With DFT (LDA), we obtain for HfZrO4 (HZO) (P21/m, No. 11) a calculated band gap of 4.5 eV.
With DFT-r2SCAN, we obtain for In2AlGaB2As6 (P1, No. 1) a formation energy of -0.2 eV per atom.
Calculations on CsCl-type cesium auride (Pm-3m, No. 221) with DFT-HSE06 yield a calculated band gap of 1.2 eV. As measured, CsAu (Pm-3m) has an optical gap of 2.6 eV (CsCl type, 298 K).
With PBEsol+SOC, we obtain for Ba3CdN2O (P4/mmm, No. 123) a calculated band gap of 0.3 eV.
With DFT (LDA), we obtain for L12 Ni3Fe a magnetic moment of 1.2 μB per atom. Experimentally, Ni3Fe (Pm-3m) has a saturation moment per atom of 1.2 μB (Cu3Au type, 0 K, ordered state).
With LC-ωPBE, we obtain for Sb2Se2Te (R3m, No. 160) (+2.4% [1-100] uniaxial strain) a calculated band gap of 4.3 eV.
With PET-MAD-S 1.6 (machine-learned potential), we obtain for Zn2Ge2P3Sb (C2, No. 5) (-1.2% [010] uniaxial strain) (remark: without LO-TO splitting) a highest zone-center phonon of 359 cm⁻¹.
Calculations on Hf2Co (P-3m1) with DFT-HSE06 (remark: doubtful) yield a density of states within about 0.2 eV of the Fermi level of 0.474 states/eV per atom.
Calculations on Zr3S4Se2 (P3m1, No. 156) with r2SCAN+D3(BJ) yield a formation energy of -1.8 eV per atom.
Calculations on SrO (strontium oxide) (P63/mmc, No. 194) with DFT-PBEsol yield a volume of 17 Å³ per atom. As measured, SrO (Fm-3m) has a volume of 17.19 Å³/atom (298 K, diffraction).
With DFT-r2SCAN, we obtain for Ag2Zn3Al (R-3m) a density of states within about 0.2 eV of the Fermi level of 0.262 states/eV per atom, a Drude plasma energy (mean over directions) of 6.270 eV, a Drude plasma energy (in the basal plane) of 5.891 eV, a Drude plasma energy (along c) of 6.966 eV, a resistivity times mean free path, ρλ (mean over directions) of 12.85 10⁻¹⁶ Ω m² and a resistivity times mean free path, ρλ (in the basal plane) of 14.75 10⁻¹⁶ Ω m².
Calculations on AlHI (Immm) (on the lattice of InHI) with GW (G₀W₀@r2SCAN) yield a calculated band gap of 2.4 eV.
With DFT-r2SCAN, we obtain for Ag2CdSiTe4 (I-42m, No. 121) (remark: without LO-TO splitting) a highest zone-center phonon of 346 cm⁻¹.
Calculations on GeSi4C4Sn (I-4, No. 82) with DFT-r2SCAN yield an electron effective mass of 0.29 electron masses.
Calculations on RbAsS2 (Cc, No. 9) with DFT-r2SCAN yield a formation energy of -0.8 eV per atom.
Calculations on baddeleyite-type TiO2 (P21/c) with DFT-r2SCAN yield a shortest distance from O to its first shell of neighbours of 1.865 Å and a longest distance from O to its first shell of neighbours of 2.217 Å.
With DFT (LDA), we obtain for SnGe5C2 (Cmm2) a density of states within about 0.2 eV of the Fermi level of 0.121 states/eV per atom.
With DFT-PBEsol, we obtain for Mg2GeSe4 (Fd-3m) (at 3 GPa) a lowest optical phonon at the zone centre (negative if imaginary) of 44.84 cm⁻¹.
Calculations on Ga3AlN3Sb (Cm, No. 8) (under biaxial strain of +2.4% in the (001) plane) with DFT-r2SCAN (remark: doubtful: the gap is so narrow that the bands may be crossed or inverted) yield a calculated band gap of 0.0 eV.
With GAM, we obtain for Sr4P2ClBr (P2/m, No. 10) a calculated smallest direct gap of 1.633 eV.
Calculations on ZrRuAuZn (Pmmm) (on the lattice of ZrRuRhZn) with DFT-PBEsol yield a density of states within about 0.2 eV of the Fermi level of 0.733 states/eV per atom, a mean Fermi velocity of 3.339 10⁵ m/s, a Drude plasma energy (mean over directions) of 4.778 eV and a resistivity times mean free path, ρλ (mean over directions) of 9.690 10⁻¹⁶ Ω m².
Calculations on Ag2LaYSe4 (P2/m, No. 10) with DFT-r2SCAN (remark: doubtful) yield an electron effective mass of 0.90 electron masses.
With WC, we obtain for NiAs-type IrSn (P63/mmc, No. 194) a density of states within about 0.2 eV of the Fermi level of 0.397 states/eV per atom and a mean Fermi velocity of 7.694 10⁵ m/s.
With DFT-r2SCAN, we obtain for YNbO4 (yttrium niobate) (P2/c, No. 13) a volume of 12 Å³ per atom. Experimentally, YNbO4 (C2/c) has a volume of 12.22 Å³/atom (diffraction).
With r2SCAN+D3(BJ)+SOC, we obtain for VSnS3Te (P3m1, No. 156) a density of states within about 0.2 eV of the Fermi level of 0.610 states/eV per atom, a largest spin moment on one atom of 1.524 μB and a largest orbital moment on one atom, in size of 0.044 μB.
Calculations on Mg2ZnO3 (P3m1, No. 156) with DFT-PBEsol (remark: without LO-TO splitting) yield a highest zone-center phonon of 635 cm⁻¹.
With DFT-r2SCAN, we obtain for W2RuPt (I4/mmm) a formation energy of -0.2 eV per atom.
Calculations on Sc3AlO (Pmmm, No. 47) with MACE-MPA-0 (machine-learned potential) yield a volume of 17 Å³ per atom.
With BEEF-vdW, we obtain for LiAgGa2Te4 (I-42m) a calculated band gap of 0.2 eV.
Calculations on Na2AcBiSe4 (P2/m, No. 10) with DFT-r2SCAN (remark: without LO-TO splitting) yield a highest zone-center phonon of 169 cm⁻¹.
With DFT-HSE06, we obtain for LaCuZn2Al (Imm2) a density of states within about 0.2 eV of the Fermi level of 0.571 states/eV per atom.
With SCAN+rVV10, we obtain for half-Heusler ScPtSb (-3% (110) biaxial strain, out-of-plane dimension fixed) an energy relative to the unstrained cell of 40.80 meV/atom and a mean in-plane stress, positive in tension of -10.98 GPa.